DFT results

Task: estimate the MACE-MPA-0 (machine-learned potential) result for trigonal Co4Cu5Ni [P3m1].
Answer: E_form 0.08 eV atom⁻¹

Q: What does SevenNet-0 (machine-learned potential) give for monoclinic Co3FeMnNi3 [C2/m]?
A: The lowest zone-center optical phonon frequency (negative if imaginary) is 106.5 cm-1.

Q: What does PBEsol give for Pb4HgS5 [I4]?
A: The volume is 24.7 Å^3/atom.

Task: estimate the AM05 result for tetragonal HgLiRbTe2 [I-4m2].
Answer: hole effective mass m_h* harmonically averaged over directions 0.242 m₀, shear modulus (VRH average) 10.67 GPa, Young's modulus (Voigt–Reuss–Hill average) 27.53 GPa, C11 49.69 GPa and C12 6.48 GPa

Q: What does HSE06 give for orthorhombic Ga2Pd3SnSr3 [Amm2]?
A: The calculated band-gap energy is 0.00 eV.

Q: What does PBEsol give for rhombohedral aluminum carbide [R-3m]?
A: The E_form is -0.11 eV atom⁻¹.
Experimentally, Al4C3 (R-3m) has a formation enthalpy of -209 kJ/mol (298 K).

Task: estimate the SevenNet-l3i5 (machine-learned potential) result for monoclinic Mo2S4V [C2/m] (uniaxially strained by +1.2% along [001]).
Answer: volume 16.3 Å^3/atom
As measured, unstrained Mo2S4V (C2/m) has a volume of 16.03 Å³/atom (diffraction).

Task: estimate the rev-vdW-DF2 result for tetragonal CH4N2Te [P4/nmm].
Answer: volume 13.5 Å^3/atom

Q: What does EAM (force field) give for tetragonal Co4MoTa5 [P4/mmm]?
A: The compression modulus is 172 GPa.

Q: What does r2SCAN give for triclinic As3B4GaPSb [P1] (pressure: 3 GPa) (remark: doubtful)?
A: The electron effective mass m* is 0.30 m₀.

Task: estimate the revTPSS result for La2PdCuSi4 [Amm2] (on the lattice of La2NiCuSi4).
Answer: DOS near E_F (about ±0.2 eV) 0.286 states/eV per atom

Task: estimate the r2SCAN result for orthorhombic Au2Cu [Cmcm].
Answer: lattice parameter a 3.652 Å, density ρ 16.15 g/cm³, mean nearest-neighbour distance 2.680 Å and shortest Au–X distance (X in the first shell) 2.671 Å

Q: What does r2SCAN give for trigonal GeW2 [P-31m]?
A: The density ρ is 13.09 g/cm³, the mean nearest-neighbour distance is 2.449 Å, the lattice parameter a is 5.720 Å and the avg. NN distance at the Ge site (6 neighbors) is 2.564 Å.

Task: estimate the r2SCAN result for tetragonal MoTa4 [I4/m].
Answer: calculated band-gap energy 0.00 eV

Q: What does GFN1-xTB (tight binding) give for trigonal C7Ge8Si [P3m1]?
A: The volume is 14.5 Å^3/atom.

Task: estimate the evGW0@r²SCAN result for orthorhombic AlGa4InN6 [Cmmm] (uniaxially strained by +1.6% along [001]).
Answer: calculated band-gap energy 1.28 eV

Task: estimate the r2SCAN result for CaAgSb [Pnma].
Answer: calculated band-gap energy 0.15 eV

Q: What does r2SCAN give for rhombohedral F6NiSb [R-3]?
A: The magnetic moment is 0.14 Bohr magnetons per atom.

Task: estimate the r²SCAN+SOC result for tetragonal BiS3Y4 [I4/mmm].
Answer: DOS near E_F (about ±0.2 eV) 0.419 states/eV per atom

Q: What does SG4 give for triclinic Cs2Cu2Te4Zr [P1] (remark: doubtful: it includes the strain energy of another functional's geometry)?
A: The E_form is -0.58 eV atom⁻¹.

Q: What does vdW-DF give for hexagonal HI2La [P63/mmc]?
A: The hole effective mass m_h* harmonically averaged over directions is 1.594 m₀, the shear modulus (VRH average) is 10.13 GPa, the Young's modulus (Voigt–Reuss–Hill average) is 25.39 GPa, the C11 is 58.03 GPa and the C12 is 15.77 GPa.

Q: What does r2SCAN give for orthorhombic Ag2CdSiTe4 [Ama2]?
A: The calculated band-gap energy is 0.00 eV.

Task: estimate the SevenNet-l3i5 (machine-learned potential) result for cubic CoIr7 [Fm-3m].
Answer: volume 14.2 Å^3/atom

Q: What does r²SCAN+rVV10 give for GeAs2Te4 [R-3m] (+2% uniaxial strain along [11-20])?
A: The strain energy is 2.630 meV atom⁻¹ and the axial stress under uniaxial loading (tensile positive) is 1.499 GPa.

Q: What does PET-MAD-S 1.6 (machine-learned potential) give for orthorhombic AgAl2CuTe4 [Ama2]?
A: The E_form is -0.38 eV atom⁻¹.

Q: What does r2SCAN give for WTaSi4C6 [P3m1]?
A: The density ρ is 6.653 g/cm³, the mean nearest-neighbour distance is 1.921 Å, the lattice parameter a is 3.128 Å, the unit cell dimension c is 16.18 Å and the avg. NN distance at the Ta site (4 neighbors) is 2.070 Å.

Task: estimate the LDA result for PbSnHg2Se4 [R3m].
Answer: DOS near E_F (about ±0.2 eV) 0.195 states/eV per atom

Task: estimate the SevenNet-l3i5 (machine-learned potential) result for tetragonal MgSc2Sn2 [P4/mbm] (remark: without LO-TO splitting).
Answer: ω_max(Γ) 224 cm-1

Task: estimate the PBEsol result for tetragonal Ga2TiZn [P4/mmm].
Answer: calculated band-gap energy 0.00 eV

Q: What does PBEsol+SOC give for hexagonal ErHS [P-6m2]?
A: The calculated band-gap energy is 0.00 eV.

Q: What does r2SCAN give for rhombohedral Ca5Ni2S12Sr3 [R32] ((11-20)-plane biaxial strain: -2.4%, cell clamped out of plane)?
A: The mean nearest-neighbour distance is 2.521 Å, the shortest Ca–X distance (X in the first shell) is 2.701 Å and the first-shell Ca bond distance (max.) is 3.615 Å.

Task: estimate the rSCAN result for Ta4Fe2NiPtSn4 [I-4].
Answer: calculated minimum direct energy gap 1.223 eV